r²SCAN gives Mg4ZrTiO8 (P-1) a mass per unit volume of 3.534 g/cm3, an average nearest-neighbor distance ⟨d$_{NN}$⟩ of 1.962 Å, an a-axis length of 5.699 Å, a b-axis length of 6.005 Å, a unit-cell parameter c of 6.011 Å and a mean bond length at the Zr site for 6-fold coordination of 2.110 Å.
HSE predicts that the (001) face of CoBa$_{2}$N$_{2}$ (I4/mmm, #139) (t$_{film}$ = 19.0 Å) has a highest spin magnetic moment among all atomic sites of 0.935 Bohr magnetons.
GGA-PBEsol predicts that the (11-20) surface of VMo2CrN4 (P-6m2) (5.5 Å film) has a DOS near E$_{F}$ (about ±0.2 eV) of 0.754 states/eV per atom.
GGA-PBEsol gives the Cu$_{\mathrm{Co}}^{×}$ defect in Sn$_{2}$Co$_{2}$CuAg$_{3}$ (R-3m, #166) (supercell of 32 atoms) (remark: doubtful) a total spin magnetic moment of the cell of 0.000 Bohr magnetons and a highest spin magnetic moment among all atomic sites of 0.000 Bohr magnetons.
MACE-MPA-0 (machine-learned potential) gives Cl substituting for S (site 2 of 3) in Cd6S5Se (P1) (1 in 15) an energy of substitution of -0.2 eV.
HSE gives the Au$_{\mathrm{Pb}}$ defect in PbCsCl$_{2}$Br (Cmmm, #65) (on 1 of 6 sublattice sites) a computed widest band gap in the vicinity of the Fermi level of 2.281 eV and a computed energy gap between occupied and unoccupied states of 0.000 eV. In the lab, undoped PbCsCl2Br (alloy, Pnma) shows a band gap of 2.88 eV.
GGA-PBEsol gives the (110) face of CdMgSSe (Pmn2$_{1}$, #31) (t$_{film}$ = 10.8 Å) an electron affinity χ of 4.1 eV.
MEAM (force field) predicts that Ti3Co2 (P4/mmm) has a lowest Γ-point phonon frequency excluding acoustic modes (imaginary reported as negative) of 77.20 cm^-1.
r²SCAN predicts that the Zr$_{\mathrm{Rh}}^{×}$ defect (site 3 of 3) in Rh$_{4}$ZrLa$_{2}$Sb$_{3}$ (P-4m2, #115) (supercell of 30 atoms) has a DOS near E$_{F}$ (about ±0.4 eV) of 0.735 states/eV per atom.
r2SCAN+SOC gives Fr2SnI4 (I4/mmm) (remark: doubtful: it includes the strain energy of another functional's geometry) an E$_{f}$ of -1.4 eV per atom.
r²SCAN predicts that Se substituting for B (6-fold site) in Ru2B3 (P63/mmc) (1 in 24) has an a-axis length of 2.954 Å, a unit-cell parameter c of 12.82 Å, an average distance from the impurity site to the 6 nearest atoms of 2.317 Å and a relative change in volume per atom of 3.588 %.
TM predicts that the (110) face of AuPt$_{5}$ (P4/mmm, #123) (t$_{film}$ = 9.9 Å) has a workfunction of 5.6 eV.